YRu₂GeSi (I4mm), +3% (001) biaxial strain | WC (remark: doubtful: the average over energy may be far from the value at the Fermi level itself, and can even change the other way) | mean density of states in a window of roughly ±0.2 eV centred on EF 0.468 states/eV per atom
TiNb2Mo3 (Cmmm) | MACE-MPA-0 (machine-learned potential) (remark: without LO-TO splitting) | maximum zone-center phonon frequency (no LO-TO splitting) 240 1/cm
Bi₂OSe₂ (Cmc2₁) | r2SCAN+D3(BJ)-ATM (remark: doubtful: it includes the strain energy of another functional's geometry) | enthalpy of formation -0.69 eV per atom
NbPt (Pmma) | PBEsol | mean density of states in a window of roughly ±0.2 eV centred on EF 0.838 states/eV per atom | average electron speed at the Fermi level 4.210 10⁵ m/s | direction-averaged Drude plasma frequency 5.753 eV | mean ρ0 × λ over crystal directions 8.610 10⁻¹⁶ Ω m²
SrCu₂O₂ (I4₁/amd), +0.8% [110] uniaxial strain | r²SCAN | average Poisson strain -0.243 %
MgZnHgO₃ (P2/m), +2% [001] uniaxial strain, lateral dimensions fixed | PBEsol (remark: without LO-TO splitting) | maximum zone-center phonon frequency (no LO-TO splitting) 647 1/cm
zinc-blende magnesium telluride | TM | cell volume per atom 33.1 A^3/atom; vs experiment: MgTe (P63mc): volume = 33.00 Å³/atom (diffraction)
SnAs₃ (Pmm2) | r2SCAN+SOC | mean density of states in a window of roughly ±0.4 eV centred on EF 0.359 states/eV per atom
AuGaS₂ (P4₂/m), lattice fixed to that of AuAlS₂ | PBEsol (remark: without LO-TO splitting) | maximum zone-center phonon frequency (no LO-TO splitting) 377 1/cm
SrTeF₆ (C2/m) | PBEsol | Hill shear modulus 13.68 GPa | VRH Young's modulus 31.29 GPa | isotropic Poisson ratio (VRH) 0.144 | polycrystalline longitudinal sound velocity 3.280 km/s | S-wave velocity of the polycrystalline material 2.116 km/s
Sr₆ZrSe₈ (Fm-3m) | r²SCAN | electron effective mass m* 0.78 mₑ
Ca₂RuGa₃ (R-3m) | r²SCAN | ρλ figure of merit for c-axis transport 17.60 10⁻¹⁶ Ω m²
CaGa4 (I4/mmm) | PBEsol | ρλ figure of merit for c-axis transport 49.37 10⁻¹⁶ Ω m²
La2W4SiGe3C2 (I4mm), +1.6% uniaxial strain along [110], other dimensions held | rev-vdW-DF2 | mean density of states in a window of roughly ±0.4 eV centred on EF 0.457 states/eV per atom
CsAuSe₃ (C2/c), +2.4% shear deformation between [001] and [010] | HSE06 | computed smallest direct gap 1.815 eV
KNaMgTe₂ (I-4m2) | PBEsol | cell volume per atom 33.0 A^3/atom
Mo₃WO₁₂ (Cm) | vdW-DF | computed smallest direct gap 0.962 eV
W4ZnGeC2 (P-6m2) | PET-OMAD-S (machine-learned potential) | second-order elastic constant C44 118.2 GPa | isotropic Poisson ratio (VRH) 0.312 | polycrystalline longitudinal sound velocity 4.803 km/s | S-wave velocity of the polycrystalline material 2.512 km/s | θD from the mean sound velocity 354.4 K
TlMgInI₂Br₄ (C2) | PET-OMAD-S+D3(BJ) (machine-learned potential) | enthalpy of formation -1.17 eV per atom
InGaAl₂SbAs₃ (Cm) | HSE06 | enthalpy of formation -0.41 eV per atom
Fe₄Ir (I4/m) | r²SCAN (remark: without LO-TO splitting) | maximum zone-center phonon frequency (no LO-TO splitting) 300 1/cm
BS (boron monosulfide) (P-3m1) | r2SCAN+D3(BJ) (remark: without LO-TO splitting) | maximum zone-center phonon frequency (no LO-TO splitting) 1049 1/cm; vs experiment: BS (rhombohedral, gamma-GaS type, R-3m): highest zone-centre phonon = 1047 cm⁻¹ (powder, 300 K, Raman spectroscopy)
TlCoCl3 (P63/mmc) | LDA+U | total magnetic moment per atom 0.60 μB/atom
Ga₂B₂As₃Sb (R3m) | MACE-MPA-0 (machine-learned potential) (remark: without LO-TO splitting) | maximum zone-center phonon frequency (no LO-TO splitting) 454 1/cm
CdZn₄Se₅ (R3m) | PET-MAD-S 1.6 (machine-learned potential) (remark: without LO-TO splitting) | maximum zone-center phonon frequency (no LO-TO splitting) 239 1/cm
O1-nickel(IV) oxide, +0.75% [1-100] uniaxial strain | DSH | computed smallest direct gap 2.759 eV
FeCu₅Pt₂ (I4/mmm) | MACE-MPA-0 (machine-learned potential) (remark: not the ground state) | enthalpy of formation -0.08 eV per atom
Sr₂HFCl₂ (P-4m2) | SevenNet-l3i5+D3(BJ) (machine-learned potential) | incompressibility 45 GPa
Ag₄Zn₂Si₂Se₃S₅ (P1), +3% [100] uniaxial strain | PBEsol | strain energy 5.231 meV atom⁻¹ | tension-positive uniaxial stress 2.641 GPa
MgTaCu₂ (Fm-3m) | HSE06 (remark: doubtful: it includes the strain energy of another functional's geometry) | enthalpy of formation 0.18 eV per atom
15R-carborundum (R3m), -0.8% [11-20] uniaxial strain | SevenNet-l3i5 (machine-learned potential) | strain energy 0.695 meV atom⁻¹ | tension-positive uniaxial stress -2.637 GPa
Al₃BP₃Sb (P3m1) | MACE-MPA-0 (machine-learned potential) | cell volume per atom 20.3 A^3/atom